First-principles data

B1 NaF by SCAN (remark: doubtful: it includes the strain energy of another functional's geometry) => formation energy per atom -3.0 eV per atom; vs lab value: formation enthalpy = -136 kcal/mol (rock-salt)
TiMoN2 (space group P-6m2) by DFT (PBE) => formation energy per atom -1.0 eV per atom
ordered Ga$_{0.5}$Al$_{0.5}$N (space group P3m1, trigonal) by DFT (PBEsol) => formation energy per atom -1.1 eV per atom
InGaO$_{3}$ (space group R32, rhombohedral) by RPBE+D3 => formation energy per atom -1.6 eV per atom
ordered InSe$_{0.5}$S$_{0.5}$ (space group R3m, rhombohedral), freestanding sheet, 1-layer-thick film by optB88-vdW (remark: doubtful: it includes the strain energy of another functional's geometry) => formation energy per atom -0.5 eV per atom
HfTi$_{2}$Ni$_{3}$Sn$_{3}$ (space group Imm2, orthorhombic) by DFT (PBE) => formation energy per atom -0.6 eV per atom
InAlO3 (space group Imma) by PBE+D4 (remark: doubtful: it includes the strain energy of another functional's geometry) => formation energy per atom -2.3 eV per atom
vulcanite (CuTe) (space group Pmmn, orthorhombic) by PBE+D3(BJ) => formation energy per atom 0.0 eV per atom; vs lab value: formation enthalpy = -23.5 kJ/mol (give or take 0.016, at 298 K, from the electromotive force of cells)
LaVN$_{2}$F$_{2}$ (space group Imma, orthorhombic) by DFT (PBE) (remark: doubtful: it includes the strain energy of another functional's geometry) => formation energy per atom -2.1 eV per atom
Ga$_{6}$P$_{3}$Sb$_{2}$As (space group C2, monoclinic) by PET-OMat-S+D3(BJ) (machine-learned potential) => formation energy per atom -0.2 eV per atom
ordered InAl$_{0.5}$Ga$_{0.5}$O$_{3}$ (space group Cm, monoclinic) by DFT (PBEsol) => formation energy per atom -2.0 eV per atom
Sb$_{2}$S$_{3}$ (space group C2/m, monoclinic), freestanding sheet, 1-layer-thick film by r2SCAN+D3(BJ) (remark: doubtful: it includes the strain energy of another functional's geometry) => formation energy per atom -0.3 eV per atom